We ran r²SCAN on RbAu3Ga2 (Pnma) and found that its ΔEf is -0.36 eV/atom. In experiments on BaTeO3 (P21/m), the optical gap is 3.8 eV (from a Tauc plot for direct transitions, at an unstated temperature, by diffuse reflectance, on a powder). We ran HSE on BaTeO3 (R3m) and found that its calculated E_gap is 2.85 eV. When RbLiCoH5 (Pmmm) is calculated with r²SCAN, the theoretical density is 2.85 g/cc, the formation energy with respect to competing phases is 103 meV atom⁻¹ and the atomisation energy per atom is 2.55 eV/atom. In the lab, BiSBr (Pnma) shows a smallest direct gap of 2.03 eV (film, photothermal deflection spectroscopy). We ran HSE on BiSBr (Pnma) and found that its calculated direct band gap is 2.47 eV. When YbNiBC (P4/nmm) is calculated with r²SCAN, the theoretical density is 9.05 g/cc, the formation energy with respect to competing phases is 24 meV atom⁻¹, the atomisation energy per atom is 5.57 eV/atom and the electronic DOS g(EF) is 0.85 per eV per atom. We ran r2SCAN+rVV10 on K2SnSi2O7 (R-3) (remark: without LO-TO splitting) and found that its highest Γ-point phonon frequency is 1067 cm-1. We ran r²SCAN on delafossite AgScO2 and found that its ΔEf is -2.50 eV/atom. When ScRhGeH (P4/nmm) is calculated with PBEsol with the coupling to phonons, the Sommerfeld coefficient is 6.83 mJ/(mol K²). We ran r²SCAN on ErScO3 (Pnma) and found that its ΔEf is -3.89 eV/atom. We ran r²SCAN on TbOs2SiC (Cmcm) and found that its V/N is 15.2 Å3/atom. We ran r²SCAN on ThTe (Fm-3m) and found that its solar absorptance of a flat surface is 38 %, its plasmonic FOM (−Re ε/Im ε) at 633 nm is 0.86, its R(633 nm) is 56 % and its T_vis (daylight, 10 nm thick film) is 56 %. When Na5Mg7Ag2Sb7 (Pm) (temperature: 300) is calculated with Boltzmann equation in PET-MAD, on a structure that the potential relaxed and DFT didn't, the relative weight of the Wigner coherence term in κ_lat at 300 K (BTE with an ML interatomic potential) is 32 %, the 4-phonon scattering normalised by total scattering for heat-transporting modes at 300 K (phonon Boltzmann equation, MLFF) is 16 %, the phonon mean free path at 50% cumulative lattice thermal conductivity at 300 K (BTE, machine-learning potential) is 15.8 nm, the BTE-calculated a-axis lattice thermal conductivity κL at T = 300 K using a machine learning potential (MLP) is 0.45 W m⁻¹ K⁻¹, the MLIP-BTE κl ∥ b at 300 K is 0.60 W m⁻¹ K⁻¹ and the c-axis lattice thermal conductivity at 300 K from the Boltzmann transport equation with a machine-learned potential is 0.45 W m⁻¹ K⁻¹. When CsBi2CuS4 (Cmc21) is measured, the volume is 26.35 Å³/atom (diffraction). When CsBi2CuS4 (Cmc2_1) is calculated with r2SCAN+rVV10, the V/N is 25.9 Å3/atom. We ran LDA on PdCd2 (Pnma) and found that its net spin moment is 0.00 μB/atom. We ran HSE on Zn(CN)2 (P-43m) and found that its net spin moment is 0.00 μB/atom. When SrInPO4 (Pnma) is calculated with an independent-particle absorption spectrum (r2SCAN+rVV10, shifted to HSE06's gap), the double refraction for 589 nm light is 0.115, the refractive index n (λ = 589 nm) is 2.06 and the calculated offset of the absorption edge above Eg is 0.14 eV.